First-principles data

| crystal | space group | system | theory | remark | result | experiment |
|---|---|---|---|---|---|---|
| KSiH3 | P21/m | - | r²SCAN | - | ΔEf -0.19 eV per atom | - |
| Pb2RbCs3Si2 | I-4c2 | - | HSE06 | - | computed band gap 1.21 eV | - |
| Mg2BaSi2O7 | Pnma | - | r²SCAN | - | average volume per atom 13.3 Å3/atom | Mg2BaSi2O7 (C2/c): volume 13.19 Å³/atom (diffraction) |
| PbSr3Te4 | R-3m | temperature: 600, bands: hse06, doping: 21 | Boltzmann transport at a constant relaxation time (r2SCAN's bands fitted to HSE06's, without spin-orbit coupling) | - | thermoelectric power for 10²¹ electrons/cm³ at 600 K assuming a constant relaxation time -58 μV/K; conductivity effective mass m*c at 600 K for an electron concentration of 10²¹ cm⁻³ 0.68 m0; Fermi surface complexity factor at an electron concentration of 10²¹ cm⁻³ and 600 K 1.7; n-type PF_max (600 K, τ = 10 fs) 19.3 μW/(cm K²); maximum n-type power factor along the best axis at 600 K (τ = 10 fs) 25.8 μW/(cm K²); n-type PF_best/PF_worst at 600 K and the optimal doping for the best axis 4.1 | - |
| MoBe3N4 | Pmn21 | - | HSE06 | - | computed direct gap Eg^dir 3.78 eV; computed E_gap with SO coupling 3.58 eV | - |
| ZrPb2GeO6 | R3m | - | r²SCAN | - | r2SCAN electronic dielectric constant 5.79 | - |
| Nb2TaNa3O6 | P-6m2 | - | r²SCAN | - | bulk modulus 166 GPa | - |
| half-Heusler CoNbGe | - | - | HSE06 | - | computed band gap 1.65 eV | - |
| NbSc3As4 | P63/mmc | - | PBEsol | - | bulk modulus 109 GPa | - |
| delafossite FeCuO2 | - | double counting: following, bands: pbesol, kelvin: 600, wavelength: 633 | PBEsol+DMFT at 600 K with no U on the anions | - | paramagnetic band gap in the DMFT optical calculation 1.8 eV; R(633 nm) from DMFT 20 %; DMFT absorption coefficient at 633 nm 0.3 per μm; E(α = 5 μm⁻¹) in DMFT (insulator) 2.6 eV; solar absorptance αs of the 200 nm insulating film (DMFT) 20 % | FeCuO2 (R-3m): optical gap 1.47 eV (at an unstated temperature) |
| Ga12CdAg2Te20 | R3 | temperature: 300 | r2SCAN+rVV10 | - | LTC in the direction of easiest heat flow at room temperature from the phonon Boltzmann equation at the r2SCAN level 0.82 W/m-K; mean κ_lat at room temperature with no phonon–isotope scattering (r2SCAN phonon BTE) 0.76 W/m-K; τ_4ph⁻¹/τ_tot⁻¹ for heat-carrying modes (r2SCAN-BTE, T = 300 K) 10.4 %; Λ50 at room temperature (phonon BTE, r2SCAN) 78.5 nm; lattice thermal conductivity κa at room temperature from r2SCAN BTE calculations 0.72 W/m-K; lattice thermal conductivity along the b axis at room temperature (BTE, r2SCAN) 0.72 W/m-K | - |
| PdAg2O3 | R32 | temperature: 900, bands: hse06, doping: 19 | Boltzmann transport at a constant relaxation time (r2SCAN's bands fitted to HSE06's, with spin-orbit coupling) | - | CRTA Seebeck coefficient α at nh = 10¹⁹ cm⁻³ and T = 900 K 624 μV/K; transport effective mass at a hole density of 10¹⁹ cm⁻³ and 900 K 3.61 m0; complexity factor at 900 K under 10¹⁹ cm⁻³ hole doping 1.4; power factor S²σ at optimal hole doping at 900 K for a relaxation time of 10 fs 40.5 μW/(cm K²); best-axis power factor S²σ at optimal hole doping at 900 K for a relaxation time of 10 fs 58.0 μW/(cm K²); p-type power factor anisotropy at 900 K (best-axis peak over worst-axis value at the same doping) 10.4 | - |
| PbTlK | P4/nmm | - | r²SCAN | - | intermediate-to-maximum principal plasma frequency ratio 1; solar absorptance of a flat surface 48 %; luminous transmittance in daylight (10 nm film) 30 %; plasmonic figure of merit −ε′/ε″ at 300 nm 1.01; 300 nm reflectivity 62 %; polarization contrast in reflectance at 300 nm 3 points | - |
| ordered GaSb0.5As0.5 | Pmn21 | - | HSE06 | - | computed direct gap Eg^dir 0.78 eV | GaSb0.5As0.5 (alloy, F-43m): band gap 0.81 eV |
| PbAuF5 | C2/c | - | HSE06 with spin-orbit coupling where it matters, averaged at 300 K | - | direction-averaged hole mass from HSE06 2.08 m0 | - |
| AlFe3Tb2 | P63/mmc | - | r²SCAN | 4f moments left out | highest magnetic moment on any atom 2.60 Bohr magnetons; μ_0M_s 0.00 T; modulus of the electron spin polarization P(EF) 0.00 %; FM stabilisation energy against the most favourable competing order -102 meV per magnetic atom | - |
| WSi4As2P4 | P-6m2 | - | rev-vdW-DF2 | - | average volume per atom 20.2 Å3/atom | - |
| Mo2NaKO4 | P63/mmc | - | r2SCAN+U | - | highest magnetic moment on any atom 1.77 Bohr magnetons; μ_0M_s 0.00 T; FM stabilisation energy against the most favourable competing order -82 meV per magnetic atom | - |
| Zr2CoNiGeSb | P21/m | (100) surface | r²SCAN | - | vacuum work function 3.12 eV | - |
| AlBe2NaO4 | R-3m | - | r²SCAN | - | average volume per atom 8.2 Å3/atom | - |
| WBe2 | I4/mmm | (001) surface | r²SCAN | - | vacuum work function 3.48 eV | - |
| Al2S3 | I41/amd | - | HSE06 | - | ΔEf -1.21 eV per atom | Al2S3 (P61): formation enthalpy -172.9 kcal/mol (298 K, combustion microbomb calorimetry) |
| Al4Ru3Ni | P4/mmm | spin-orbit: if heavy | r²SCAN | - | phonon-limited resistivity at room temperature along the most conductive direction (r2SCAN, with any spin-orbit correction) 9.90 μΩ·cm; resistivity along the most resistive direction divided by that along the least resistive (r²SCAN, any spin-orbit correction included) 2.84; phonon contribution to the resistivity at 77 K from Ziman's formula with the r2SCAN functional and any spin-orbit coupling (SOC) correction 1.66 μΩ·cm; (1/ρ)(dρ/dT) of the phonon-limited resistivity at room temperature in r2SCAN with any SOC correction 0.375 % per K; Drude relaxation time at room temperature (r2SCAN, with any spin-orbit correction) 11.7 fs; r²SCAN intraband plasma frequency with spin-orbit coupling correction, if any 5.76 eV | - |
| AlGeO3 | P63/mcm | start: r²SCAN, carriers: holes | G₀W₀@r2SCAN, with spin-orbit coupling where it matters, at 300 K | - | DOS mass of holes mdh from G0W0 quasiparticle bands 0.90 m0 | - |
| ordered GeTe0.5Se0.5 | R3m | - | r2SCAN+rVV10 | - | shear modulus 27 GPa; elastic modulus (E) 65 GPa | - |
| Ni2Te3O8 | C2/c | - | r²SCAN | - | shear modulus 39 GPa; elastic modulus (E) 95 GPa | - |
| TlCsP2S6 | Imm2 | - | HSE06 | - | computed direct gap Eg^dir 2.86 eV | - |
| Th2MnSrN5 | I4/mcm | - | r²SCAN | - | ΔEf -1.33 eV per atom | - |
| Mg2Mo3O8 | P63mc | - | HSE06 | - | total magnetic moment per atom 0.00 μB per atom | - |
| InCoZr | P-62m | (30-32)-oriented surface | r²SCAN | - | surface formation energy 1.70 J m-2 | - |
| Pd2Bi5Ge3Sb5O30 | P312 | - | r2SCAN+rVV10 | - | ΔEf -1.49 eV per atom | - |
| Y3NiRh2 | Cmcm | - | r²SCAN | - | ΔEf -0.68 eV per atom | - |